DFT results

- (2 1 0)-oriented Fe1 Ni1 Si1 surface in Pnma: r2SCAN E$_{surf}$ 1.90 J/m^2
- Ge1 In2 Se1 in I$\bar{4}$2d: HSE06 calculated direct gap E$_{g}$^dir 0.41 eV
- BeGeN2 in Pna21: r2SCAN E$_{form}$ -0.76 eV/atom
- Co1 Nb2 in I4/mcm: r2SCAN V/N 15.4 Å3/atom
- CaHgZn2Te4 in I-42m: r2SCAN+rVV10 mass density 5.51 g/cm^3, formation energy with respect to competing phases 141 meV/atom, atomisation energy per atom 2.69 eV/atom
- MgCuP in F-43m: r2SCAN relative total energy ΔE of the ZrBeSi-type polymorph -60 meV/atom
- TiV2C3 in C2/m: r2SCAN magnetic moment 0.00 μB per atom
- Fe1 Rh7 in Fm$\bar{3}$m: r2SCAN V/N 13.6 Å3/atom
- F8 Li2 Mn3 in P$\bar{1}$: r2SCAN+U E$_{form}$ -3.00 eV/atom
- AgCuCdSiSe4 in I-4: r2SCAN magnetic moment 0.00 μB per atom
- cubic Ti$_{2}$C: r2SCAN E$_{form}$ -0.75 eV/atom
- Cd5 Se4 Te1 in P3m1: G0W0 with spin-orbit coupling calculated band gap 0.78 eV; vs experiment: CdSe0.8Te0.2 (alloy, P63mc): band gap 1.56 eV (film, optical absorption)
- Al4 Ba1 O8 Sr1 in Imm2: r2SCAN calculated band gap 5.13 eV
- O9 Sr1 V4 in P4/n: HSE06 V/N 13.6 Å3/atom; vs experiment: volume 13.19 Å³/atom (diffraction)
- Fe2 Ni7 in P$\bar{3}$1m: r2SCAN compression modulus 207 GPa
- Cs2SiO2(OH)2 in P-1: r2SCAN magnetic moment 0.00 μB per atom